Calculated properties

With DFT-LDA, we obtain for CoPtCu₂ intermetallic [Pmmm] a theoretical Eg of 0.00 eV.
Calculations on Pb2TiSnO6 [I4mm] (+1.5% biaxial strain in the (001) plane, other dimensions held) with GGA-PBE yield a ⟨dNN⟩ of 2.048 angstrom, a distance from oxygen to the closest atom in its first coordination shell of 1.725 angstrom and a maximum first-shell O–neighbour separation r_max of 2.097 angstrom.
Calculations on GaAl₂ intermetallic [P-3m1] with GGA-PBEsol yield a N(E) within ~0.2 eV of EF of 0.386 states/eV per atom.
Calculations on the strontium zirconium hafnium oxide Sr₂ZrHfO₆ [Amm2] with SevenNet-0+D3(BJ) (machine-learned potential) yield a heat of formation of -3.40 eV atom⁻¹.
Calculations on Cd2SeTe [R3m] (+2% biaxial strain in the (0001) plane, other dimensions held) with revPBE+D3(BJ) (remark: without LO-TO splitting) yield a highest-frequency Γ mode without LO–TO splitting of 172 cm-1.
With r²SCAN, we obtain for PbSrSn2O6 [P-6m2] a mean atomic volume of 15.2 Å³ per atom.
Measurements on unstrained GeO2 (P42/mnm) find a volume of 9.26 Å³/atom (diffraction). With MACE-MPA-0 (machine-learned potential), we obtain for tetragonal GeO₂ (-1% (100) biaxial strain) a mean atomic volume of 9.6 Å³ per atom.
With optB88-vdW, we obtain for the palladium platinum silicide PdPtSi₂ [P2₁/m] (in the unit cell of PdNiSi₂) a N(E) within ~0.2 eV of EF of 0.232 states/eV per atom.
Calculations on WMoN2 [P-3m1] (+3.6% biaxial strain in the (0001) plane) with SevenNet-l3i5 (machine-learned potential) yield a mean atomic volume of 10.7 Å³ per atom.
Calculations on SnGeO₂ [P4/nmm] (+1.6% biaxial strain in (001), no Poisson relaxation) with rev-vdW-DF2 yield an E_strain of 4.338 meV atom⁻¹ and an average of the two in-plane principal stresses (tension taken as positive) of 2.929 GPa.
With PET-OMat-S (machine-learned potential), we obtain for MgPb₂SSe₂ [P-3m1] a heat of formation of -0.76 eV atom⁻¹.
Measurements on SiC (R3m) at ambient pressure find a volume of 10.35 Å³/atom (diffraction). Calculations on SiC [P3m1] (at 1 GPa) with GFN1-xTB (tight binding) (remark: doubtful: it relaxed to a cell whose proportions differ from the given one's by over 8%) yield a mean atomic volume of 11.7 Å³ per atom.
With GGA-PBE, we obtain for Li₈Te₃O [Pm-3m] a frequency of the lowest Γ-point optical mode (negative values denote imaginary frequencies) of -140.3 cm-1 and an ε∞ (isotropic average) of 4.987.
With WC, we obtain for Y2Fe17C3 [R-3m] a N(E) within ~0.4 eV of EF of 1.047 states/eV per atom, a DOS spin polarization near EF of -8.86 % and a maximum site-projected spin moment of 2.391 μ_B.
Calculations on γ-Sn₃N₄ with optB88-vdW yield a mean atomic volume of 13.9 Å³ per atom.
With PBE+D3(BJ), we obtain for TiReSSe₃ [P3m1] (in the unit cell of NbReSSe₃) a theoretical Eg of 0.00 eV.
With r²SCAN, we obtain for HgZn3Te4 [P3m1] a cell parameter a of 4.387 angstrom, a unit-cell parameter c of 14.51 angstrom, a volumetric mass density of 6.228 g/cm^3, a ⟨dNN⟩ of 2.672 angstrom, a distance from zinc to the closest atom in its first coordination shell of 2.644 angstrom and a maximum first-shell Zn–neighbour separation r_max of 2.678 angstrom.
With GGA-PBE, we obtain for LiHgC12 [P6/mmm] a N(E) within ~0.4 eV of EF of 0.133 states/eV per atom, an elastic constant C11 of 576.1 GPa, an elastic constant C12 of 93.62 GPa, an elastic constant C13 of -0.06 GPa, an elastic constant C33 of 2.02 GPa and an elastic constant C44 of 0.09 GPa.
Calculations on epsilon-FeSi [P2₁3] with GGA-PBE yield a mean atomic volume of 11.1 Å³ per atom.
Calculations on HfZr3O8 [P-4m2] (+2.4% uniaxial strain along [001]) with GGA-PBE yield an average transverse strain of -0.221 %.
Calculations on Ge₂SbAsTe₅ [P3m1] with GLLB-SC yield a me* of 0.09 m0.
With Stillinger-Weber (force field), we obtain for HgZn₃Se₂Te₂ [P3m1] (+3% biaxial strain in (0001), no Poisson relaxation) an E_strain of 19.84 meV atom⁻¹ and an average of the two in-plane principal stresses (tension taken as positive) of 3.670 GPa.
Calculations on Cd₇HgSe₆Te₂ [Amm2] with r2SCAN+D3(BJ) yield a theoretical Eg of 0.68 eV.
Calculations on the manganese gallium aluminum boride Mn₄GaAlB₄ [Cmmm] with GGA-PBEsol yield a heat of formation of -0.46 eV atom⁻¹.